crystal, symmetry, case, measured, method, remark, result
CoAuSi2, Pmn21, "neutral Si-on-Au antisite defect (Si_Au), 32 atoms per supercell", -, DFT (PBE), -, density of states N(E) averaged over approximately EF ± 0.4 eV 0.400 states/eV per atom
ordered AlSe0.5S0.5, -, 2D sheet, -, DFT (PBE), doubtful, VBM depth below vacuum 6.26 eV
ordered CdHf0.5Zr0.5O3, R3, -, -, MACE-MPA-0 (machine-learned potential), -, polycrystalline shear wave velocity 2.222 km s⁻¹; elastic Debye temperature θD 311.6 K
NaSnP, P63mc, "(11-20) surface plane, 5.9 Å thick", -, DFT (r2SCAN), -, surface energy per unit area 0.58 J/m²
TaWN2, Imm2, "(100) surface, 5.8 Å film", -, DFT (PBE), -, electron work function 4.49 eV
antiperovskite Ca3NBi, Pm-3m, -, volume = 23.36 Å³/atom (diffraction), DFT (PBE), -, average volume per atom 23.8 Å³/atom
BaLiAgGeSe4, I-4, "In substituting for Ge (In_Ge), 1-in-4 replacement", -, DFT (PBE), -, computed maximum gap around the Fermi energy 0.957 eV; computed ε(lowest unoccupied) − ε(highest occupied) 0.000 eV
C49 hafnium disilicide, Cmcm, "neutral vacant Si site (Va_Si) (next to 6 Hf and 2 Si), 30-atom supercell, Si-rich conditions", -, DFT (r2SCAN), -, E_f 0.64 eV
ordered AlTe0.5Se0.5, R3m, -, -, PBE+D3(BJ), -, hole conductivity effective mass (directional harmonic mean) 0.325 mₑ
La2SbBi, R-3m, "(11-20) surface, 9.2 Å film", -, DFT (PBEsol), -, computed band-gap energy 0.00 eV
KCu4Se3, P4/mmm, "Ba substituting for K (Ba_K), 1-in-4 replacement", -, AM05, -, density of states N(E) averaged over approximately EF ± 0.4 eV 0.382 states/eV per atom
SiO2, Cc, "(010) surface, 13.2 Å film", "bulk SiO2 (P42/mnm): optical gap = 8.75 eV (single crystal, 290 K, optical absorption threshold)", DFT (PBE), -, computed min. direct gap 1.580 eV